Computed values

1. Ti₃CoPd₂Ge₃ (space group Amm2, no. 38): GGA-PBE enthalpy of formation -0.64 eV atom⁻¹
2. VPt₂S₃Se₃ (space group P3m1, no. 156): LDA (remark: doubtful: it includes the strain energy of another functional's geometry) enthalpy of formation -0.60 eV atom⁻¹
3. Ag₃Li₃Sn₂ (space group Pmm2, no. 25): GGA-PBE enthalpy of formation -0.26 eV atom⁻¹
4. HfRuSi (space group F-43m): GGA-PBEsol enthalpy of formation -0.42 eV atom⁻¹
5. RbFePBr (space group Cc, no. 9): GGA-PBE (remark: doubtful: it includes the strain energy of another functional's geometry) enthalpy of formation -0.47 eV atom⁻¹
6. Sn₄SiGeP₈ (space group Pm, no. 6): r²SCAN enthalpy of formation 0.19 eV atom⁻¹
7. GeCSi₂O₈ (space group P3, no. 143): GGA-PBEsol (remark: doubtful: it includes the strain energy of another functional's geometry) enthalpy of formation -1.98 eV atom⁻¹
8. CdSiN₂ (space group P6̄m2, no. 187): LDA enthalpy of formation 0.76 eV atom⁻¹
9. CoAgCu2 (space group R3m): GGA-PBE (remark: doubtful: it includes the strain energy of another functional's geometry) enthalpy of formation 0.24 eV atom⁻¹
10. Pt₂Ru₂GeSi (space group R3m, no. 160): LDA (remark: doubtful: it includes the strain energy of another functional's geometry) enthalpy of formation -0.31 eV atom⁻¹
11. PtAgRhAl (space group Pmmm, no. 47): GGA-PBEsol enthalpy of formation -0.40 eV atom⁻¹
12. Mn₂TeSe (space group P3m1, no. 156): GGA-PBE (remark: doubtful: it includes the strain energy of another functional's geometry) enthalpy of formation -0.14 eV atom⁻¹
13. YBiSc8Ga2N12 (space group C2/m): PET-OMat-S (machine-learned potential) enthalpy of formation -1.28 eV atom⁻¹
14. AsAlNSb (space group P3m1, no. 156): vdW-DF (remark: doubtful: it includes the strain energy of another functional's geometry) enthalpy of formation 0.30 eV atom⁻¹
15. InB₃Sb₄ (space group Pm, no. 6): GGA-PBEsol (remark: doubtful: it includes the strain energy of another functional's geometry) enthalpy of formation 0.47 eV atom⁻¹
16. Co3Sn2S2 (space group R-3m): GGA-PBEsol enthalpy of formation -0.46 eV atom⁻¹
17. Mn2FeCo (space group Pmmm): GGA-PBE (remark: doubtful: it includes the strain energy of another functional's geometry) enthalpy of formation 0.14 eV atom⁻¹
18. Zr2TiSe6 (space group P-3m1): GGA-PBEsol (remark: doubtful: it includes the strain energy of another functional's geometry) enthalpy of formation -0.98 eV atom⁻¹
19. W₂MoO₉ (space group Cmmm, no. 65): PBE+rVV10L (remark: doubtful: it includes the strain energy of another functional's geometry) enthalpy of formation -2.04 eV atom⁻¹
20. Cr₅ZnAs₃ (space group P3̄c1, no. 165): GGA-PBE enthalpy of formation 0.08 eV atom⁻¹
21. MgCd₂ZnS₄ (space group R3m, no. 160): r²SCAN enthalpy of formation -1.03 eV atom⁻¹
22. RhO2 (space group Fm-3m): GGA-PBEsol (remark: doubtful) enthalpy of formation -0.66 eV atom⁻¹ [observed: RhO2 (P42/mnm): formation enthalpy -245 kJ/mol, or -0.846 eV per atom (extrapolated from measurements at 850 to 1,050 K, at 298 K, from a solid-state electrochemical cell's emf)]
23. LiTaO₃ (space group Pnma, no. 62): GGA-PBEsol enthalpy of formation -2.68 eV atom⁻¹ [observed: LiTaO3 (rhombohedral, R3c): formation enthalpy -1416 kJ/mol (powder, 298 K, oxide melt solution calorimetry with thermochemical cycle)]
24. Ga2NP (space group P-6m2): PBE+D3(BJ) enthalpy of formation 0.43 eV atom⁻¹
25. LuNbO₄ (space group I4₁/amd, no. 141): GGA-PBEsol enthalpy of formation -3.12 eV atom⁻¹
26. HfZrPd₂Al₂ (space group P6̄2m, no. 189): GGA-PBEsol enthalpy of formation -0.77 eV atom⁻¹
27. GaAlB₂N₄ (space group P1, no. 1), P1 configuration, 54% heteroatomic pairs: GGA-PBE (remark: doubtful: it includes the strain energy of another functional's geometry) enthalpy of formation -0.70 eV atom⁻¹
28. Ba₃Mg₂Hf₃Bi₁₀ (space group Amm2, no. 38): AM05 (remark: doubtful: it includes the strain energy of another functional's geometry) enthalpy of formation -0.26 eV atom⁻¹
29. Ti₃AlB (space group Pm3̄m, no. 221): PET-OMat-S (machine-learned potential) enthalpy of formation -0.40 eV atom⁻¹
30. FeNi₄S₈ (space group R3̄m, no. 166): PET-OMat-S (machine-learned potential) enthalpy of formation -0.23 eV atom⁻¹
31. W3MoFe8 (space group P3m1): GGA-PBE (remark: doubtful) enthalpy of formation -0.03 eV atom⁻¹
32. Cs₂MnO₂ (space group Ibam, no. 72): PBE+U enthalpy of formation -1.55 eV atom⁻¹